Simulation summary

Compound  Symmetry  System  expt.  Method  Result
Lu2AlO4Br  Cmcm  -  -  GGA-PBE  crystallographic density Dx 7.53 g/cm^3; E_compound − E_competing phases 101 meV per atom; cohesive energy per atom 6.22 eV per atom
NiCoFeO₄  Imma  -  -  HSE  calculated band-gap energy 1.5 eV
NaMgSCl₇  R3  -  -  r²SCAN  net spin moment 0.0 μB per atom
Mn₂VO₄  C2/c  -  -  r²SCAN  average volume per atom 11 Å^3/atom
BaFe(SO₄)₂  P1̄  -  -  PBEsol+U+V (U and V by linear response)  highest PBEsol+U+V on-site magnetic moment 3.47 Bohr magnetons
Ba₄Fe₃TiO₁₂  Im3̄  -  -  r²SCAN  net spin moment 0.6 μB per atom
BaAc₂Si₂O₈  R3̄m  -  -  r²SCAN  optical dielectric constant 3.65; frequency of the lowest Γ-point optical mode -45 1/cm; frequency of the highest optical mode at the Γ point (LO–TO splitting included) 1005 1/cm
Si₂O₃ClF  P3  -  -  HSE  calculated minimum direct energy gap 7.57 eV
SrCaMnSb₂  Cc  transition: Néel  -  r²SCAN disordered spins  MFA antiferromagnetic ordering temperature T_N from disordered magnetic moments 295 K
Co₃S₂  R32  -  -  r²SCAN  formation energy from the elements -0.2 eV per atom
Ni₂F₅  C2/c  -  -  r²SCAN+U  net spin moment 0.7 μB per atom
CaSiN₂  P4₁2₁2  -  CaSiN2 (Pbca): optical gap 4.5 eV (at an unstated temperature, by diffuse reflectance)  HSE  calculated band-gap energy 4.3 eV
NaLi₂P  P6₃/mmc  -  -  HSE  calculated minimum direct energy gap 2.05 eV
FeO  P42/mmc  -  FeO (Fm-3m): formation enthalpy -272 kJ/mol (powder, tabulated thermochemical value)  HSE  formation energy from the elements -1.5 eV per atom
LiCoPO₄  Pnma  -  -  r²SCANh  formation energy from the elements -2.3 eV per atom
LiAgZr2F11  C2/m  -  -  r²SCAN  crystallographic density Dx 4.00 g/cm^3; E_compound − E_competing phases 42 meV per atom; cohesive energy per atom 5.05 eV per atom